Computed values

HgSbP (space group Cm, monoclinic), -1.6% uniaxial strain along [010]
functional: r²SCAN-L
calculated Eg: 0.00 eV

Fe9ZnCd2 (space group Cmmm, orthorhombic)
functional: TM
calculated Eg: 0.00 eV

chalcopyrite AgInTe2, -2.4% biaxial strain in the (100) plane, other dimensions held
functional: M11
calculated Eg: 5.16 eV
measured: unstrained AgInTe2 (I-42d): band gap 1.04 eV

PtCuZn (space group I4mm, tetragonal)
functional: PBEsol
calculated Eg: 0.00 eV

W2Sn2SSe7 (space group P3m1, trigonal)
functional: LAK
calculated Eg: 0.00 eV

BiInS3 (space group P21/m, monoclinic), +1.6% biaxial strain in the (010) plane, other dimensions held
functional: PBEsol
calculated Eg: 1.28 eV
measured: BiInS3 (Pnma): band gap 1.3 eV (film, 500 nm, optical absorption)

Ba4Pt (space group P2/m)
functional: HSE06
calculated Eg: 0.00 eV

BeTe (space group F-43m)
functional: HSE06
calculated Eg: 2.71 eV
measured: band gap 2.7 eV (zincblende)

zinc-blende HgTe
functional: CAM-B3LYP
calculated Eg: 2.12 eV
measured: band gap 0.0 eV (zincblende, 298 K, zero-gap, direct)

TaAs (space group I41md, tetragonal), at 4 GPa
functional: HSEsol
calculated Eg: 0.00 eV

MgRuIrSn (space group F-43m, cubic)
functional: PBEsol+DMFT
calculated Eg: 0.00 eV

PtAu2 (space group I4/mmm)
functional: r2SCAN
calculated Eg: 0.00 eV